Calculated properties

* TiMo in #65: LDA maximum first-shell Ti–neighbour separation r_max 3.116 Å
* MnIrPt4Al2 in #166: PET-OMat-S (machine-learned potential) enthalpy of formation -0.5 eV atom⁻¹
* Al3CuS3Te2 in P-62m, on the lattice of Sc3CuS3Te2: GGA-PBE calculated VBM–CBM gap 0.0 eV
* GaP in #166: GGA-PBEsol polycrystalline shear modulus in the Voigt-Reuss-Hill approximation 52.82 GPa, E_VRH 129.4 GPa, energy relative to zinc blende 128.4 meV per atom, ν_VRH 0.225, calculated Vickers hardness (empirical relation) 7.977 GPa; vs measured: GaP (F-43m): Young's modulus = 140 GPa; GaP (sphalerite, F-43m): Vickers hardness = 940 kgf/mm² (50 g load, square pyramid); GaP (zincblende, F-43m): shear modulus = 58 GPa (isotropic polycrystal average), Poisson's ratio = 0.307
* rhombohedral BaTiO3, uniaxial [0001] strain of +1.6%, laterally clamped: GLLB-SC calculated direct band gap 4.803 eV; vs measured: unstrained BaTiO3 (tetragonal, P4mm): smallest direct gap = 3.13 eV (single crystal, 298 K, from k^2 extrapolation, optical absorption edge)
* BaZrO2Se in #123, at 5 GPa: r²SCAN mean atomic volume 19 A^3/atom
* NdMnO3 in Pm-3m: PET-OMat-S (machine-learned potential) (remark: not the ground state) mean atomic volume 12 A^3/atom; vs measured: NdMnO3 (Pnma): volume = 11.95 Å³/atom (diffraction)
* PbGe3 in #156, constrained to the SnGe3 lattice: GGA-PBEsol lowest Γ-point phonon frequency excluding acoustic modes (imaginary reported as negative) 20.74 1/cm
* TaTiN2 in P-6: GGA-PBE enthalpy of formation -1.3 eV atom⁻¹
* Hf2TiSiO8 in #119, +2.4% [110] uniaxial strain: HSE03 calculated VBM–CBM gap 5.3 eV
* HfNb3O8 in Immm, +1.2% biaxial strain in the (010) plane: GGA-PBEsol N(E) within ~0.4 eV of EF 0.489 states/eV per atom
* RbK5Cl6 in C2/m: PBE+D3 me* 0.46 m_e
* Ge3C in #10: GGA-PBE (remark: without LO-TO splitting) highest Γ-point phonon frequency 925 1/cm
* ScBi2SbSe6 in #160: LDA enthalpy of formation -0.6 eV atom⁻¹
* rock salt BaO in #225, at 2 GPa: PBE+SOC me* 0.51 m_e; vs measured: BaO (phase not stated) at ambient pressure: electron mass = 0.59 m_e (600 K, Hall mobility)
* lonsdaleite (C) in #194: HSE calculated VBM–CBM gap 4.6 eV; vs measured: C (diamond, Fd-3m): band gap = 5.45 eV (undoped)